Computed values

Fe₃Ge (Fm3̄m, #225)
functional: MS2
mean atomic volume: 11.5 Å³/atom
expt.: Fe3Ge (P63/mmc): volume = 12.21 Å³/atom (diffraction)

ordered In₀.₅Al₀.₂₅Ga₀.₂₅P₀.₅As₀.₅ (Ima2, #46)
functional: rMS-RPBEl
remark: doubtful: it includes the strain energy of another functional's geometry
formation energy per atom: -0.32 eV per atom